DFT results

| formula | symmetry | system | lab value | theory | remark | result |
|---|---|---|---|---|---|---|
| wurtzite-stannite Cu2ZnGeS4 | - | uniaxial strain ∥ [010]: +1.6% | - | r²SCAN | - | V/N 18.6 Å³ per atom |
| ScZrBi | I4/mmm | ε_biax = -3% in the (110) plane | - | r²SCAN | - | V/N 23.4 Å³ per atom |
| Mg3BN3 | P4/mmm | ε_biax = +1% in the (001) plane | unstrained Mg3BN3 (P63/mmc): volume = 12.46 Å³/atom (diffraction) | DFT-LDA | - | V/N 10.5 Å³ per atom |
| In3PtAu2 | P4/mmm | - | - | OFR2 | - | calculated bandgap 0.00 eV |
| Ti2Co3Al | R-3m | - | - | r²SCAN | - | ΔE_f -0.30 eV atom⁻¹ |
| TlFeCl6 | R-3 | ↑↑↓ | - | BLYP | - | largest atomic spin magnetic moment 3.719 μB; energy relative to the FM-initialized state -18.63 meV per Fe atom |
| Rb2NiBr5 | I4mm | - | - | GGA-PBEsol | - | ΔE_f -1.18 eV atom⁻¹ |
| CoI2 | - | sheet | - | HSE | - | calculated bandgap 2.69 eV |
| ScFe2CoC | P4/mmm | - | - | SevenNet-l3i5 (machine-learned potential) | doubtful: the cell is unstable against strain in DFT | modulus of rigidity (Hill average) 66.32 GPa; polycrystalline Young's modulus (Hill) 181.0 GPa; C11 347.0 GPa; C12 161.2 GPa; C13 147.3 GPa; C33 403.3 GPa |
| ZnSi5 | Cmmm | - | - | r²SCAN | - | mean density of states in a window of roughly ±0.2 eV centred on E_F 0.376 states/eV per atom |
| LaIrAl6 | P4/mmm | - | - | r²SCAN | - | mean density of states in a window of roughly ±0.2 eV centred on E_F 0.329 states/eV per atom |
| Sc2S2Se | Immm | [001], [100] shear strain component = +4.5% | - | r²SCAN | - | E(ε) − E(0) 6.739 meV per atom; shear stress 2.091 GPa |